Calculated properties

DFT-PBEsol run on orthorhombic AgAsCaO₄ [Cmcm] finished: computed band gap Eg = 1.25 eV
DFT-PBEsol run on tetragonal Mn₃PPt [P-4m2] finished: density of states within about 0.4 eV of the Fermi energy = 0.797 states/eV per atom, maximum zone-centre vibrational frequency of the computational cell = 480.8 cm⁻¹
DFT-PBEsol run on Bf-titanium monoboride finished: density of states within about 0.2 eV of the Fermi energy = 0.532 states/eV per atom, average Fermi velocity = 3.741 10⁵ m/s, direction-averaged ωp = 4.614 eV, bulk resistivity × MFP, directional mean = 9.707 10⁻¹⁶ Ω m²
PET-OMat-S (machine-learned potential) run on Al3AsSb2 [Imm2] finished: E_f = -0.24 eV atom⁻¹
rMS-RPBEl run on orthorhombic AuNbPd [Cmme] finished: density of states within about 0.2 eV of the Fermi energy = 0.671 states/eV per atom
DFT-HSE06 run on tetragonal silver niobate [P4mm] finished: computed band gap Eg = 2.83 eV [measured: AgNbO3 (Pbcm): band gap = 2.8 eV (polycrystal, UV-vis absorption)]
DFT-PBEsol run on trigonal BaInP [P3m1] finished: stiffness matrix element C13 = 27.93 GPa, stiffness matrix element C33 = 50.49 GPa, stiffness matrix element C44 = 29.80 GPa, Voigt-Reuss-Hill Poisson ratio ν_VRH = 0.258, aggregate compressional wave velocity VP = 3.606 km s⁻¹, transverse sound velocity vt of the polycrystalline aggregate = 2.059 km s⁻¹
PBEsol+DMFT run on tetragonal TaTi₂W₃ [P4/mmm] finished: computed band gap Eg = 0.00 eV